Computed values

Al6P3Sb2As [C2, No. 5], (100)-oriented surface, 6.1 Å film / HSE06@PBE / E_vac − E_VBM: 5.73 eV
Ge2SSe [P21/m, No. 11], atomically thin sheet, 1 layer / PBEsol / E_vac − E_VBM: 4.68 eV; vs observed: Ge2SSe (alloy, Pnma): ionisation energy 5.6 eV (XPS)
SiGe [C2/c], (001) surface, 11.1 Å film, hydrogen-capped / r²SCAN / E_vac − E_VBM: 4.96 eV
Sn3SeTe2 [P-3m1], (11-20) surface, 4.5 Å film / r²SCAN / E_vac − E_VBM: 4.90 eV
InGaAl2P4 [Cm], (010) surface, 5.9 Å film / PBEsol / E_vac − E_VBM: 5.52 eV
KMgBi, (100) thin film, about 7 Å thick (on the ordered crystal's own axes), with Tl for the outermost K / PBE+rVV10L / E_vac − E_VBM: 4.42 eV
InAlAsP [P3m1, No. 156], (11-20)-oriented surface, 8.2 Å film / HSE06@PBE / E_vac − E_VBM: 5.85 eV
InSc2N3 [P-3m1], (10-10) surface, 11.2 Å film / LDA / E_vac − E_VBM: 4.13 eV
2H-WSSe, atomically thin sheet, 1 layer / r2SCAN+D3(BJ) (remark: doubtful) / E_vac − E_VBM: 5.27 eV
FeCl3, atomically thin sheet / PBE / E_vac − E_VBM: 7.28 eV
GaSe [P-6m2, No. 187], atomically thin sheet, 1 layer / PBE+D3(BJ) / E_vac − E_VBM: 5.83 eV; vs observed: GaSe (P-6m2): ionisation energy 5.4 eV (ultraviolet photoemission in ultrahigh vacuum)
AlN, (11-20)-oriented surface, 4.7 Å film / PBEsol / E_vac − E_VBM: 5.44 eV; vs observed: AlN (P63mc): ionisation energy 9.5 eV (air-exposed epitaxial film, unchanged after sputter and anneal, synchrotron ARUPS)
CuPt-ordered GaAlAs2, (11-20)-oriented surface, 10.1 Å film / HSE06 / E_vac − E_VBM: 5.56 eV
Mg4CaZnCl12, sheet / revTPSS / E_vac − E_VBM: 8.15 eV
4H-SnSe2 [P63mc], sheet, 3 layers / PBE+D3(BJ) (remark: doubtful) / E_vac − E_VBM: 5.86 eV
In3AlP4 [P3m1, No. 156], (11-20)-oriented surface, 10.2 Å film / WC / E_vac − E_VBM: 5.39 eV